Computed values

Q: What does r²SCAN give for L10 PtCo (ferromagnetic (110) sheets with alternating magnetization) (remark: doubtful: it includes the strain energy of another functional's geometry)?
A: The energy relative to the ferromagnetic start is 512.6 meV per Co atom.

Q: What does PBEsol give for GeTeO₄ (space group #65) (at 10 GPa) (remark: doubtful: the gap is so narrow that the bands may be inverted)?
A: The mean electron mass is 0.78 m_e.

Q: What does PBEsol give for cubic K2SiF6 (space group Fm-3m) (-1.5% uniaxial strain along [111])?
A: The lattice constant a is 8.073 Å, the density is 2.781 g/cm³, the mean distance to the nearest neighbour is 1.958 Å, the shortest distance from K to its first shell of neighbours is 2.851 Å, the longest distance from K to its first shell of neighbours is 2.889 Å and the mean transverse strain is 0.452 %.
Measurements on unstrained K2SiF6 (J1_1 (K2PtCl6 type), Fm-3m) find a = 8.19 Å (diffraction). Measurements on unstrained K2SiF6 (hieratite, Fm-3m) find a density of 2.719 g/cm³ (from X-ray cell).

Task: estimate the PBEsol result for VHfN₂ (space group #187).
Answer: bulk modulus 298 GPa

Q: What does PBEsol give for Pt₃Ti₃Ge₂Si (space group #20)?
A: The hole mass (harmonic mean over directions) is 0.688 m_e.

Q: What does SCAN give for PbFCl (space group #194) (uniaxially strained by -0.5% along [0001])?
A: The volume is 20.5 Å³/atom.
In experiments on unstrained PbFCl (P4/nmm), the volume is 20.40 Å³/atom (diffraction).

Task: estimate the SevenNet-0 (machine-learned potential) result for Al₅P₂As₂Sb (space group #160).
Answer: elastic constant C44 26.85 GPa, Poisson's ratio (Hill average) 0.306, Vickers hardness (empirical estimate) 4.741 GPa, longitudinal speed of sound in a polycrystal 5.816 km/s, transverse speed of sound in a polycrystal 3.073 km/s and elastic Debye temperature 357.6 K

Task: estimate the PBEsol result for a sheet of GeP (isotropic in-plane strain of -0.5%).
Answer: ionization energy 5.61 eV

Task: estimate the LDA result for MoTiS₄ (space group #187) (remark: doubtful).
Answer: density of states within about 0.2 eV of the Fermi level 0.222 states/eV per atom

Q: What does HSE06@PBE give for Al₃AsSb₂ (space group #44)?
A: The computed band gap is 1.59 eV.

Q: What does PBE give for AlN (space group #187) (P-6m2 symmetry prior to optimization) (remark: doubtful: it includes the strain energy of another functional's geometry)?
A: The energy of formation is -0.92 eV/atom.
As measured, AlN (hexagonal, P63mc) has a formation enthalpy of -318 kJ/mol, or -1.65 eV/atom (298.15 K).

Q: What does r²SCAN give for Nb₂ZrN₃ (space group #71) (under biaxial strain of +2% in the (001) plane)?
A: The lattice constant a is 3.215 Å, the lattice constant b is 4.529 Å, the lattice constant c is 9.445 Å, the density is 7.706 g/cm³, the mean distance to the nearest neighbour is 2.219 Å and the shortest distance from Zr to its first shell of neighbours is 2.223 Å.

Task: estimate the PBE result for Sn₃SSeTe (space group #5) (C2 configuration, 71% heteroatomic pairs).
Answer: density 5.670 g/cm³, mean distance to the nearest neighbour 2.880 Å, lattice constant a 7.462 Å, lattice constant b 13.25 Å, lattice constant c 7.504 Å and β of the conventional cell 110.1 °

Q: What does PBEsol give for Ag2CuTi (space group P4/mmm) (at 16 GPa) (remark: doubtful)?
A: The density of states within about 0.2 eV of the Fermi level is 1.268 states/eV per atom and the largest spin moment on one atom is 1.057 μB.

Task: estimate the PBE result for SiWO₅ (space group #107) (remark: doubtful).
Answer: mean electron mass 1.06 m_e

Q: What does PBE give for BaGeZr2O6 (space group Pmm2)?
A: The energy of formation is -2.81 eV/atom.